First-principles data

1. KCr$_3$O$_8$ (space group C2/m): r²SCAN+U volume 14.8 Å³ per atom [experimental value: volume 14.89 Å³/atom (diffraction)]
2. MgPt$_2$Ga (space group I4/mmm): r2SCAN volume 14.9 Å³ per atom